Computed values

When the Cu-Pt-Mn compound CuPtMn2 (space group F-43m) is calculated with MACE-MPA-0 (machine-learned potential) (remark: not the ground state), the lowest optical phonon at the zone centre (negative if imaginary) is 140.8 cm⁻¹. When B2 Cr1 O6 Sc1 (space group R-3) is calculated with DFT (r2SCAN), the net magnetic moment is 0.30 μB per atom. When Al1 Bi1 Ga1 Sb1 (space group P3m1) is calculated with PET-OMat-S (machine-learned potential), the shear modulus (Hill average) is 23.37 GPa, the Young's modulus (Hill average) is 58.77 GPa, the elastic constant C11 is 73.43 GPa, the elastic constant C12 is 27.36 GPa, the elastic constant C13 is 19.14 GPa and the elastic constant C33 is 84.88 GPa. We ran DFT (LDA) on a sheet of TiSn2S6 (titanium tin sulfide) and found that its electron affinity is 6.11 eV. Experimentally, NaBr (Fm-3m) has a volume of 26.65 Å³/atom (305 K, diffraction). When CsCl-type NaBr is calculated with DFT-PBE, the volume is 26.1 Å³ per atom. We ran RPBE on VMoC2 (space group R-3m) and found that its calculated band gap is 0.00 eV. We ran PET-OMAD-S (machine-learned potential) on B3 BeS (under uniaxial strain of -2% in the [001] direction) and found that its volume is 14.1 Å³ per atom. When O'3-NaNiO2 (space group C2/m) (-1.2% biaxial strain parallel to (001)) is calculated with DFT-PBEsol, the net magnetic moment is 0.25 μB per atom. Experiment gives InP (P63mc) a band gap of 1.42 eV (nanostructure, 300 K, photoluminescence). We ran GW (G0W0@PBE) on WZ InP and found that its calculated smallest direct gap is 1.351 eV. When Br1 Cl4 Cu5 (space group I4/mmm) is calculated with PET-OMat-S (machine-learned potential), the volume is 17.3 Å³ per atom. We ran PET-OMat-S (machine-learned potential) on the Co-Pt-Cu compound Co5Pt2Cu (space group P3m1) and found that its volume is 12.5 Å³ per atom. When the La-Pt compound La3Pt2 (space group R-3) is calculated with PET-OMat-S (machine-learned potential), the formation energy is -0.97 eV per atom. When Al1 As3 Ga2 In3 P3 (space group P31m) (+0.5% biaxial strain parallel to (0001)) is calculated with PET-OMAD-S (machine-learned potential), the volume is 24.3 Å³ per atom. When Al1 B7 N6 P2 (space group Pm) is calculated with PBE+D3(BJ), the volume is 11.7 Å³ per atom. In the lab, unstrained CaF2 (Fm-3m) shows a volume of 13.58 Å³/atom (diffraction). When cubic CaF2 (+0.5% biaxial strain parallel to (001)) is calculated with PET-MAD-S 1.6+D3(BJ) (machine-learned potential), the volume is 13.4 Å³ per atom. We ran DFT-PBE on Hf2Ta3C5 (hafnium tantalum carbide) (space group R-3m) (at a pressure of 1.5 GPa) and found that its volume is 11.7 Å³ per atom. We ran WC on the Rh-Ni-Al compound RhNiAl2 (space group P4/mmm) (under uniaxial strain of +1.2% in the [001] direction) and found that its calculated band gap is 0.00 eV. We ran DFT-PBEsol on CsInNb2O7 (cesium indium niobium oxide) (space group P4/mmm) and found that its volume is 15.1 Å³ per atom. When HfZrGe2O8 (space group C222) is calculated with DFT-PBEsol, the formation energy is -2.60 eV per atom. We ran DFT-PBEsol on Sc5AlN6 (scandium aluminum nitride) (space group P2/m) and found that its formation energy is -1.93 eV per atom. When Be3MgO4 (beryllium magnesium oxide) (space group I-42m) is calculated with PBE+D3(BJ), the formation energy is -2.68 eV per atom. Experimentally, Ba1 Cd1 F1 Sb1 (P4/nmm) has a = 4.579 Å (single crystal, 200 K, single-crystal diffraction). When Ba1 Cd1 F1 Sb1 (space group P4/nmm) is calculated with DFT (LDA), the density is 6.761 g/cm³, the mean distance to the nearest neighbour is 2.751 Å, the lattice constant a is 4.519 Å, the lattice constant c is 9.394 Å and the mean distance from the Sb site to its 4 nearest neighbours is 2.886 Å. We ran PBEsol+D3 on Al4Te2SeS (space group P3m1) and found that its calculated band gap is 0.80 eV. When InAl3As4 (indium aluminum arsenide) (space group Amm2) is calculated with PET-MAD-S 1.6 (machine-learned potential), the formation energy is -0.54 eV per atom.